crystal & space group & system & theory & remark & average volume per atom [Å³ per atom] & experiment \\
\hline
MoVPt2Se8 & P2 & - & r2SCAN+rVV10 & doubtful & 22 & - \\
Cu3Al5 & Pmmm & - & MACE-MPA-0 (machine-learned potential) & - & 14 & - \\
Rb2TeCl4Br2 & I4/mmm & +1.6% uniaxial strain along [110] & PBEsol & - & 31 & - \\
SnGeSe2 & Imma & - & OFR2 & - & 24 & - \\
Rh2AgGe & P4/mmm & P4/mmm ordering, 33% unlike pairs & SevenNet-l3i5 (machine-learned potential) & - & 15 & - \\
SrCa2Sn4 & Immm & - & MACE-MPA-0 (machine-learned potential) & - & 32 & - \\
AlMo3 & Fm-3m & - & r2SCAN & - & 15 & - \\
In2Cu3SnSb3 & Cm & -3% uniaxial strain along [010] & PBEsol & - & 22 & - \\
Au3Cd & I4/mmm & - & r2SCAN & - & 18 & Au3Cd (P4/mmm): volume 17.46 Å³/atom (diffraction) \\
Nb4ZnSnC2 & P-6m2 & - & PBEsol & - & 15 & - \\
Y2ScHf3Ir6 & Immm & - & MACE-MPA-0 (machine-learned potential) & doubtful: it relaxed to a cell whose proportions differ from the given one's by over 8% & 18 & - \\
GaAl4N5 & I-4 & +3% uniaxial deformation along [110] & PBEsol & - & 11 & - \\
CBrN & P4/nmm & under an applied pressure of 1 GPa & vdW-DF3-opt1 & - & 20 & - \\
Li3Nb2S11 & C2/c & - & PET-OMAD-S (machine-learned potential) & - & 23 & - \\
Ti3Co2NiSi3 & Cm & ε_biax = +1.5% in the (001) plane & SevenNet-0 (machine-learned potential) & - & 15 & - \\
Rh5RuAl6 & Cmmm & - & PET-OMat-S (machine-learned potential) & - & 13 & - \\
CsLiOsO4 & I-4 & - & SOGGA11-X & - & 21 & - \\
Mg4RhPd2Ag & R-3m & ε_biax = +2% in the (0001) plane & PBEsol & - & 16 & - \\
Cd2Gd & Fd-3m & - & PBEsol & - & 23 & - \\
Mn2CoGe & P4/mmm & ε_biax = +1.5% in the (001) plane & PBEsol & - & 12 & - \\
Sr2CaPBi & P4/mmm & under an applied pressure of 1.5 GPa & SOGGA & - & 33 & - \\
C10H10Br4N2Pt & C2/m & - & PET-MAD-S 1.6+D3(BJ) (machine-learned potential) & - & 12 & - \\
In5P4Sb & R3m & - & PET-OMat-S (machine-learned potential) & - & 28 & - \\
VMnCo4Ga2 & R3m & R3m ordering, 75% unlike pairs & r2SCAN & doubtful & 12 & - \\
In3Al4AsBi6 & R3m & - & PBEsol & - & 33 & - \\
CaNi2Sb2 & C2/m & - & PBEsol & - & 20 & - \\
HfTaW2C4 & C2/m & ε_biax = +0.8% in the (001) plane & OFR2 & - & 11 & - \\
KCdCrBr6 & P312 & ε_biax = +1% in the (0001) plane & PBEsol & - & 32 & - \\
K4In4As3P & P1 & - & r2SCAN & - & 31 & - \\
AsS & C2/c & under an applied pressure of 3 GPa & r2SCAN+D3(BJ) & - & 22 & AsS (C2/c) at ambient pressure: volume 25.36 Å³/atom (diffraction) \\
Ru6In5Sn & Cmmm & -1% biaxial strain in the (001) plane & MACE-MPA-0 (machine-learned potential) & - & 17 & - \\
AgCu4NiSn2 & Pm & +2% biaxial strain in the (010) plane & SevenNet-0 (machine-learned potential) & - & 15 & - \\